Computed values

HSE06 predicts that a (112̄0) slab of Co₂Mn₂SiGe (space group P6̄m2) (7.9 Å thick layer) has a computed band gap of 0.00 eV. HSE06 gives a (100) slab of ordered W₀.₇₅Mo₀.₂₅ (space group I4/mmm) (6.7 Å thick layer) a computed band gap of 0.00 eV. rMS-RPBEl gives MoW₂Ge₂Si₄ (space group I4mm) a computed band gap of 0.00 eV. HSE06 gives the (0001) surface of Fe6Co (space group R-3m) (11.3 Å film) a computed band gap of 0.00 eV. vdW-DF3-opt2 predicts that a (010) slab of SrBa₂S₃ (space group Immm) (9.3 Å thick layer) has a computed band gap of 2.15 eV. vdW-DF2 predicts that YNbSi (space group I4/mmm) has a computed band gap of 0.00 eV. HSEsol+SOC gives a (100) film of Hf4TiC5 (about 7 Å thick ({310} on the underlying cubic axes), with B for the outermost C) a computed band gap of 0.00 eV. PBEsol predicts that WMo2NbC4 (space group Imm2) has a computed band gap of 0.00 eV. HSE06 predicts that Sc₂Ge₂O₇ (space group P2₁/c) has a computed band gap of 6.08 eV. HSE06 gives Co₅Ta₄ (space group I4/mmm) a computed band gap of 0.00 eV. BLYP gives the (001) surface of Ag4Al3 (space group I4/mmm) (13.9 Å film) a computed band gap of 0.00 eV. r2SCAN gives a (110) slab of ordered LaIn₀.₅Ga₀.₅ (space group Fm3̄m) (8.1 Å thick layer) a computed band gap of 0.00 eV. HSE06 gives a (100) slab of Pt₂GdSi₂ (space group P4/nmm) (6.3 Å thick layer) a computed band gap of 0.00 eV. HISS gives Ni₂Co₂Ru₃Fe (space group Fmm2) a computed band gap of 0.00 eV. HSE06 gives the (010) surface of AuZn5 (space group P21/m) (8.0 Å film) a computed band gap of 0.00 eV. N12 gives a (010) slab of Zn₅Pd (space group Cmmm) (5.8 Å thick layer) a computed band gap of 0.00 eV. BEEF-vdW gives a (110) slab of Zr₆C₃O₂ (space group C2/m) (9.4 Å thick layer) a computed band gap of 0.00 eV. mBEEF predicts that a (010) slab of Ga₂InBAs₄ (space group Cm) (3.9 Å thick layer) has a computed band gap of 1.70 eV. HSE06 predicts that the (100) surface of Zr2Ni2Ag (space group P4/mbm) (10.5 Å film) has a computed band gap of 0.00 eV. PBEsol predicts that HfBi₂SrS₆ (space group R3) has a computed band gap of 1.69 eV. HSE06 predicts that AlAgZr (space group P6̄m2) has a computed band gap of 0.00 eV. HSE06 predicts that Sb4SiSe7S (space group R3m) has a computed band gap of 1.11 eV. r²SCAN+D3(BJ)-ATM predicts that a (110) slab of ordered Sr₀.₅Ca₀.₅O (space group P4/mmm) (12.4 Å thick layer) has a computed band gap of 3.00 eV. HSE06 gives the (110) surface of CsTiSeS2 (space group P-1) (10.3 Å film) a computed band gap of 1.08 eV. HISS+SOC gives InCuTe₂ (space group Pmn2₁) a computed band gap of 0.49 eV. In experiments on InCuTe2 (I-42d), the band gap is 0.95 eV. HSE06 gives In₂AgMnSe₄ (space group I4̄2m) a computed band gap of 0.00 eV. vdW-DF3-opt2 gives BiYO₄ (space group C2/c) a computed band gap of 0.99 eV. sX-LDA gives BiSrBaAt (space group R3m) a computed band gap of 1.04 eV. r2SCAN gives a (100) slab of Ni₃Pt (space group I4/mmm) (5.4 Å thick layer) a computed band gap of 0.00 eV. PBEsol gives a (010) slab of AlSr₂GeAs (space group P2₁/m) (12.8 Å thick layer) a computed band gap of 0.32 eV. HISS predicts that AgAuZr₂ (space group I4/mmm) has a computed band gap of 0.00 eV. HSE06 predicts that Pd₄TiZrHf₂Ge₈ (space group I4mm) has a computed band gap of 0.00 eV.